DFT results

SnGe5Te6 (space group Pm); PET-MAD-S 1.6 (machine-learned potential) (remark: without LO-TO splitting); highest zone-center phonon 161 cm-1
AlBPSb (space group R3m, rhombohedral), on the lattice of GaBPSb; PET-OMAD-S (machine-learned potential) (remark: without LO-TO splitting); highest zone-center phonon 686 cm-1
ScYAl₂O₆ (space group Imm2, orthorhombic); DFT (PBE) (remark: without LO-TO splitting); highest zone-center phonon 734 cm-1
TaRuNiAl (space group P4mm, tetragonal); PET-OMat-S (machine-learned potential) (remark: without LO-TO splitting); highest zone-center phonon 325 cm-1
Cu2O (space group Pn-3m), +1.2% biaxial strain in the (111) plane; PET-OMAD-S (machine-learned potential) (remark: without LO-TO splitting); highest zone-center phonon 653 cm-1 [lab value: unstrained Cu2O (cuprite, Pn-3m): highest zone-centre phonon 605 cm⁻¹ (single crystal, infrared reflectance with Kramers-Kronig transformation)]
TiO₂ (space group P3₂21, trigonal), +1.6% biaxial strain in the (0001) plane, other dimensions held; PW91 (remark: without LO-TO splitting); highest zone-center phonon 934 cm-1 [lab value: unstrained TiO2 (rutile, P42/mnm): highest zone-centre phonon 826 cm⁻¹ (Raman)]
ordered SnS₀.₅Se₀.₅ (space group R-3m, rhombohedral), -1% biaxial strain in the (10-10) plane; PET-OMAD-S (machine-learned potential) (remark: without LO-TO splitting); highest zone-center phonon 174 cm-1
TaNbP2 (space group Cm); DFT (PBEsol) (remark: without LO-TO splitting); highest zone-center phonon 430 cm-1
TaSiC₂ (space group Pm, monoclinic); PET-OMat-S (machine-learned potential) (remark: without LO-TO splitting); highest zone-center phonon 780 cm-1
ilmenite-type LiNbO3 (space group R-3), +2.4% biaxial strain in the (0001) plane, other dimensions held; PET-OMat-S (machine-learned potential) (remark: without LO-TO splitting); highest zone-center phonon 732 cm-1 [lab value: unstrained LiNbO3 (R-3): highest zone-centre phonon 738 cm⁻¹ (powder, Raman scattering)]
PbCaVO₄ (space group I4mm, tetragonal); PET-OMat-S (machine-learned potential) (remark: without LO-TO splitting); highest zone-center phonon 561 cm-1
GaBN2 (space group R3m); DFT (PBEsol) (remark: without LO-TO splitting); highest zone-center phonon 1067 cm-1
zinc-blende AlAs, -0.5% biaxial strain in the (001) plane; DFT (PBE) (remark: without LO-TO splitting); highest zone-center phonon 349 cm-1 [lab value: unstrained AlAs (zinc blende, F-43m): highest zone-centre phonon 363 cm⁻¹ (Raman)]
ordered Zn₀.₅Hg₀.₅Br₂, two-dimensional crystal, +2.4% biaxial strain in its plane; DFT (PBEsol) (remark: without LO-TO splitting); highest zone-center phonon 173 cm-1
ordered AlP₀.₂₅As₀.₇₅ (space group Amm2, orthorhombic), +1.8% shear strain between [001] and [010]; DFT (PBEsol) (remark: without LO-TO splitting); highest zone-center phonon 403 cm-1
2H-Si₀.₅Ge₀.₅; PW91 (remark: without LO-TO splitting); highest zone-center phonon 399 cm-1 [lab value: Si0.5Ge0.5 (diamond-type random alloy, Fd-3m): highest zone-centre phonon 490 cm⁻¹ (film, 300 K, Raman scattering)]
InAlAsSb (space group R3m); PET-OMAD-S (machine-learned potential) (remark: without LO-TO splitting); highest zone-center phonon 339 cm-1
ordered Sn₀.₅Ge₀.₅Ti₂O₆ (space group C2, monoclinic); rigid-ion Morse (force field) (remark: doubtful; without LO-TO splitting); highest zone-center phonon 979 cm-1
half-Heusler LiInSn (space group F-43m, cubic); PET-OMAD-S (machine-learned potential) (remark: without LO-TO splitting); highest zone-center phonon 220 cm-1
TiSi3C4 (space group P3m1); GFN1-xTB (tight binding) (remark: without LO-TO splitting); highest zone-center phonon 780 cm-1
KAlMo₂O₈ (space group P-3m1, trigonal), at 6 GPa; DFT (PBEsol) (remark: without LO-TO splitting); highest zone-center phonon 1044 cm-1 [lab value: KAlMo2O8 (P-3m1) at ambient pressure: highest zone-centre phonon 1003 cm⁻¹ (powder, 295 K, Raman spectroscopy)]
Mg₃SnO₄ (space group Cmmm, orthorhombic); DFT (PBE) (remark: without LO-TO splitting); highest zone-center phonon 536 cm-1
ordered AlTe₀.₅Se₀.₅ (space group Fmmm, orthorhombic); MACE-MPA-0 (machine-learned potential) (remark: without LO-TO splitting); highest zone-center phonon 366 cm-1
ordered In₀.₅Ga₀.₅P₀.₅Sb₀.₅ (space group P3m1, trigonal); PET-OMAD-S+D3(BJ) (machine-learned potential) (remark: without LO-TO splitting); highest zone-center phonon 337 cm-1